- Bi2Mg2Sr (P-3m1), in the CaMg2Bi2 lattice: r2SCAN calculated band gap 1.06 eV
- CuAgCl2 (P3m1): GW (G0W0@PBE) calculated Eg (direct) 1.141 eV
- 2H-SiC: PBE calculated Eg (direct) 3.986 eV [experimental value: SiC (cubic, F-43m): smallest direct gap 6.0 eV (300 K)]
- Nb2SiC (P4/mmm): PBE+SOC electronic density of states near the Fermi level (within about 0.2 eV) 0.529 states/eV per atom, ⟨vF⟩ 5.620 10⁵ m/s
- TiZrN2 (P-6m2): PBEsol mean atomic volume 10.5 Å³/atom
- AlB2-type TaB2 (P6/mmm), in the MoB2 lattice: r2SCAN C13 271.3 GPa, C33 475.7 GPa, C44 249.5 GPa, VRH Poisson's ratio 0.246, aggregate compressional wave velocity VP 7.256 km s⁻¹, vt (polycrystal) 4.211 km s⁻¹
- BiBr (C2/m): r²SCAN+D3(BJ) mean atomic volume 35.1 Å³/atom
- SnAgN (P6_3mc), in the NaSnN lattice: PBE+D2 (remark: doubtful) electronic density of states near the Fermi level (within about 0.2 eV) 0.048 states/eV per atom
- ordered Ga0.5Al0.5Sb (R3m): PET-MAD-S 1.6 (machine-learned potential) modulus of rigidity (Hill average) 27.06 GPa, modulus of elasticity (Hill average) 68.77 GPa, C11 91.20 GPa, C12 31.78 GPa, C13 26.53 GPa, C33 97.71 GPa
- ordered Zn0.25Cd0.25Hg0.5S0.5Te0.5 (P3m1), biaxial ε∥ = -1%, (0001) plane: LDA εzz (z normal to the (0001) plane) 0.776 %
- V6ZrSb6 (P6/mmm): PBE net spin moment 0.00 μB per atom
- BaSrTi2O6 (I4mm), -1.2% biaxial strain in the (001) plane: PBEsol calculated band gap 1.86 eV [experimental value: Ba0.5Sr0.5TiO3 (alloy, Pm-3m): optical gap 3.96 eV (film)]
- Mn2Co2N (Cmmm): PBEsol electronic density of states near the Fermi level (within about 0.2 eV) 0.722 states/eV per atom, largest on-site spin moment 2.363 Bohr magnetons
- AlGa2In3P6 (P3m1), biaxial ε∥ = +1.2%, (0001) plane: PBEsol total energy per atom referenced to zero strain 3.042 meV/atom, direction-averaged in-plane stress σip (positive for tension) 1.840 GPa
- In6ZrBa (P4/mmm), uniaxially strained by +2% along [001]: PET-MAD-S 1.6 (machine-learned potential) mean atomic volume 26.3 Å³/atom
- Al3CrO6 (R3), P = 1.5 GPa: HSE06 calculated band gap 5.38 eV
- ScAl3O6 (R3): PBEsol calculated Eg (direct) 5.216 eV
- ordered CdSn0.5Ge0.5O3 (R3), in the Zn2SnGeO6 lattice: PBEsol calculated band gap 1.22 eV
- ordered SnS0.2Se0.4Te0.4 (Imm2), in the Ge5SSe2Te2 lattice: TPSS electronic density of states near the Fermi level (within about 0.2 eV) 0.145 states/eV per atom
- fluorite-type PtSn2 (Fm-3m): PBE lowest ω_opt(Γ) (< 0 if imaginary) 121.5 cm-1
- Si (R-3m), at 10 GPa: PBE mean atomic volume 15.0 Å³/atom [experimental value: Si (Fd-3m) at ambient pressure: volume 20.02 Å³/atom (diffraction)]
- Cu2Th (P6/mmm): rVV10 mean atomic volume 19.9 Å³/atom [experimental value: volume 19.02 Å³/atom (diffraction)]
- ordered Ge0.25Si0.75O2 (P321), P321-ordered, unlike-pair fraction 12%: MACE-MPA-0 (machine-learned potential) mean atomic volume 16.8 Å³/atom
- ordered W0.5Mo0.5Al5 (P312): PET-MAD-S 1.6 (machine-learned potential) E_f -0.22 eV per atom
- TiSiO4 (Cmmm), biaxial ε∥ = -0.5%, (001) plane: LDA directional harmonic mean hole mass ⟨1/mh*⟩⁻¹ 1.589 m0, total energy per atom referenced to zero strain 0.672 meV/atom, direction-averaged in-plane stress σip (positive for tension) -2.442 GPa
- ZrSiGe2 (P3m1): PBEsol calculated density 4.426 g/cm^3, ⟨dNN⟩ 2.465 Å, lattice constant a 4.031 Å, c-axis lattice parameter 14.10 Å, Zr-site bond length averaged over the 4 nearest neighbours 2.628 Å
- ordered PtGe0.5Si0.5 (Pmm2): WC electronic density of states near the Fermi level (within about 0.2 eV) 0.535 states/eV per atom, ⟨vF⟩ 5.646 10⁵ m/s
- ordered RbAgSi0.5Ge0.5O3 (C2): MACE-MPA-0+D3(BJ) (machine-learned potential) bulk modulus B 30 GPa
- WTeO6 (P4mm): LDA calculated band gap 0.72 eV
- SnTiS4 (P2/m), in the HfSnS4 lattice: rVV10 (remark: without LO-TO splitting) highest phonon wavenumber at q = 0 (without LO–TO splitting) 305 cm-1
- Ti2ZrBa3O9 (Cmmm): vdW-DF-cx mean atomic volume 13.4 Å³/atom
- RbBrF6 (R-3), in the CsBrF6 lattice: PBE calculated Eg (direct) 4.116 eV